Calculated properties

When CoNi₂PtSi₈ [P4/mmm, tetragonal] is calculated with r²SCAN, the calculated energy gap is 0.00 eV. We ran r²SCAN on Ac₂O₂Te [I4/mmm, tetragonal] and found that its calculated energy gap is 2.65 eV. When K₄Cu₂Te₂S [P-1, triclinic] is calculated with HSE, the calculated energy gap is 1.86 eV. When Sr₃Ga₃TaSi₂O₁₄ [P321, trigonal] is calculated with HSE, the calculated energy gap is 5.81 eV. We ran HSE on rock-salt ScSb [Fm-3m] and found that its calculated energy gap is 0.00 eV. We ran HSE on Li₃CaYSiN₄ [C2/m, monoclinic] and found that its calculated energy gap is 2.70 eV. When Ca2MnIn2As2Te2 [P63/mmc] is calculated with HSE, the calculated energy gap is 1.13 eV. When NaMg₄Ta₉Zn₂B₂₄ [P6/mmm, hexagonal] is calculated with r²SCAN, the calculated energy gap is 0.00 eV. We ran HSE on TaMoO₄ [P-1, triclinic] and found that its calculated energy gap is 2.52 eV. When TlTaO₄ [P2/c, monoclinic] is calculated with HSE, the calculated energy gap is 3.66 eV. When TiSi₅O₁₂ [C2, monoclinic] is calculated with HSE, the calculated energy gap is 6.39 eV. When SrAcAlTiO₆ [R3m, rhombohedral] is calculated with HSE, the calculated energy gap is 4.18 eV. We ran r²SCAN+rVV10 on MnIn30SiAs32 [P-43m] and found that its calculated energy gap is 0.06 eV. When SrSn₃F₁₂ [C2, monoclinic] is calculated with r²SCAN, the calculated energy gap is 4.16 eV. We ran DD-r²SCANH with spin-orbit coupling on Li₃Ga₄AsTe₆ [R3, rhombohedral] and found that its calculated energy gap is 1.79 eV. When Cu2GaAlO4 [C2/m] is calculated with HSE, the calculated energy gap is 2.94 eV. As measured, CuAl0.5Ga0.5O2 (alloy, R-3m) has a band gap of 2.84 eV (optical absorption).